Compound; Symmetry; System; Theory; Remark; Result; experiment
Ti2CN(10-10) surface; #166; 3.5 Å thick layer; r²SCAN; -; work function φ 3.14 eV; -
In2GaP3; P3m1; (11-20) surface, 8.1 Å film; PBEsol; -; electron affinity 4.03 eV; -
HfSnS2Se2; -; nanosheet; PW91; -; work function φ 6.12 eV; -
In3Al2NAs4(010) surface; #160; 8.1 Å thick layer; PBE+D4; doubtful: it includes the strain energy of another functional's geometry; surface energy 0.64 J/m2; -
germanium monotelluride (GeTe); #62; (100) surface, 12.0 Å thick layer; PBE+SOC; doubtful: it includes the strain energy of another functional's geometry; surface energy 0.14 J/m2; -
palladium monosilicide (PdSi); #59; (001) surface, 5.0 Å thick layer; vdW-DF; -; theoretical band gap 0.00 eV; bulk PdSi (B31, Pnma): band gap 0 eV (a metal, no gap)
Sc2GaN3; Immm; Si substituting for N (site 1 of 2), 16.7% Si; PBE; -; "unit-cell edge length a 3.120 Å; b 5.107 Å; c 10.04 Å; ⟨dNN⟩ (dopant site, 6-fold coordination) 2.730 Å; volume change per atom 20.27 %"; -
NbWCN; #25; Bi_W defect, Bi doping level: 25%; rev-vdW-DF2; -; density of states N(E) averaged over approximately EF ± 0.4 eV 0.267 states/eV per atom; -
Ti2CdPb; #47; In_Cd defect, sublattice concentration 1/8; PBE; -; energy of substitution -0.23 eV; -
4H-tin(IV) sulfide; -; nanosheet, N = 2 layers; HSE06@PBE; -; theoretical band gap 2.23 eV; bulk SnS2 (4-layer polytype, P63mc): band gap 2.22 eV (optical absorption)
ordered Sn0.75Ge0.25O2; #71; N_O defect (site 3 of 3), sublattice concentration 1/16; r2SCAN+D3(BJ); -; largest local magnetic moment (spin contribution) 0.618 Bohr magnetons; -
ScSnGeSbSe2S3; #156; -; HSE06; doubtful: it includes the strain energy of another functional's geometry; E_mix (ref. ScSnGeSbSe5 and ScSnGeSbS5, both P3m1) -7.745 meV per atom; -
ScAlN2; R3m; (11-20) surface, 8.2 Å film; PBE; -; electron affinity 2.34 eV; -
BaPd2As2; P2/m; neutral Ba interstitial, 30-atom cell, from the pure elements; rSCAN; doubtful: it includes the strain energy of another functional's geometry; formation energy 2.35 eV; -
LaMnSi2; #63; Gd_La defect, biaxial ε∥ = -1% on (010), doping level 1/8; PBEsol; -; energy of substitution -0.17 eV; -
HfPtSe2Te2; -; Te_Se^0 defect (next to 1 Hf and 2 Pt) in a sheet, periodic cell with 36 atoms; r2SCAN+D3(BJ)-ATM; doubtful; work function φ 4.34 eV; -
Cu3Ni3SeS5; P3m1; -; r²SCAN; -; E_form -0.26 eV atom⁻¹; -
ordered Hf0.25Zr0.75O2; #1; V_Zr^0 defect (site 3 of 3), pure-element reservoirs, 36-atom supercell; optB88-vdW; doubtful: it includes the strain energy of another functional's geometry; formation energy 16.83 eV; -
NbCo3(0001) surface; #194; 6.2 Å thick layer; PBEsol; -; work function φ 5.01 eV; -
ZrTiS2Se2; Pm; Cl substituting for S (next to 1 Ti and 2 Zr), 1 in 8; LDA; -; density of states N(E) averaged over approximately EF ± 0.4 eV 0.243 states/eV per atom; -
ScGaIn2O6; R3; -; PBE; -; volume 12.1 Å3/atom; -
SnGeN2; Ima2; (010) surface, 3.8 Å film; optB88-vdW; -; electron affinity 4.02 eV; -
SnGeSTe; #160; -; PBE0; -; "theoretical largest Eg near the Fermi energy 1.356 eV; theoretical E_LUMO − E_HOMO 1.356 eV"; -
CrPSe4; C2/m; sheet, 1 layer; LDA; -; largest local magnetic moment (spin contribution) 3.050 Bohr magnetons; -
ordered NiGe0.5Si0.5(110) surface; #25; 11.4 Å thick layer; PW91; doubtful: it includes the strain energy of another functional's geometry; surface energy 0.69 J/m2; -
NbWSe2Te2; P-6m2; neutral Se vacancy, 24-atom cell, from the pure elements; LDA; doubtful: it includes the strain energy of another functional's geometry; formation energy 4.08 eV; -
NaLiZrMoO6; R3; -; MACE-MPA-0 (machine-learned potential); -; "elastic stiffness constant C44 48.58 GPa; ω_max(Γ) of the simulation cell 845.3 1/cm; E_mix (ref. Li2ZrMoO6 and Na2ZrMoO6, both R3) 11.32 meV per atom; Poisson's ratio νH in the Hill approximation 0.274; isotropic aggregate VP 6.122 km/s; shear sound speed (polycrystalline) 3.415 km/s"; -
D022 Ni3Nb(100) surface; -; 5.5 Å thick layer; PBEsol; -; work function φ 4.54 eV; -
Ca3As2O8; #166; -; PBE+D3(BJ); -; E_form -2.33 eV atom⁻¹; Ca3As2O8 (R3c): formation enthalpy -3330.5 kJ/mol (298 K)
SnSi5C6; Cm; neutral C vacancy (site 5 of 6), 24-atom cell; PBE; -; "mean outward relaxation of the nearest neighbours around the defect 0.022 Å; maximum host-atom displacement 0.158 Å"; -
Heusler LuAu2In; -; Mg_In defect, sublattice concentration 1/8; r²SCAN; -; energy of substitution -0.53 eV; -
tetragonal germanium arsenide(100) surface; -; 9.3 Å thick layer; PBE; -; work function φ 4.80 eV; -